First-principles data

cubic Co7 Hf4 Si6 (space group Im3̄m) was studied in r²SCAN, where its bulk modulus equals 200 GPa.

ScOsB2 (space group Pnma) was studied in r²SCAN, where its bulk modulus equals 240 GPa.

tetragonal Pd1 Pt6 Zn1 (space group P4/mmm) was studied in r²SCAN, where its bulk modulus equals 243 GPa.

epsilon-titanium dihydride was studied in r²SCAN, where its bulk modulus equals 149 GPa. As measured, it has a bulk modulus of 146 GPa (powder, synchrotron X-ray diffraction in a diamond anvil cell to 34 GPa).

Within r²SCAN, CsCl-type TmAu (space group Pm-3m) is found to have a bulk modulus of 104 GPa.

rhombohedral Ga1 Ni1 Sr2 (space group R3m) was studied in r2SCAN+rVV10, where its bulk modulus equals 26 GPa.

triclinic C₂₆H₂₀Eu₂N₄O₁₈ (space group P1̄) was studied in r2SCAN+rVV10, where its bulk modulus equals 22 GPa.

Within r²SCAN, tetragonal ZGP (space group P4̄m2) is found to have a bulk modulus of 85 GPa. Experimentally, ZnGeP2 (I-42d) has a bulk modulus of 79 GPa (energy-dispersive x-ray diffraction in a diamond anvil cell).

Ta3V3B4 (space group Amm2) was studied in r²SCAN, where its bulk modulus equals 273 GPa.

trigonal C2 In2 Ta1 Ti3 (space group P3m1) was studied in r²SCAN, where its bulk modulus equals 151 GPa.

monoclinic Ga2 S1 Y4 (space group C2/m) was studied in r²SCAN, where its bulk modulus equals 68 GPa.

Within r²SCAN, orthorhombic B1 Ge1 Ta3 (space group Cmcm) is found to have a bulk modulus of 223 GPa.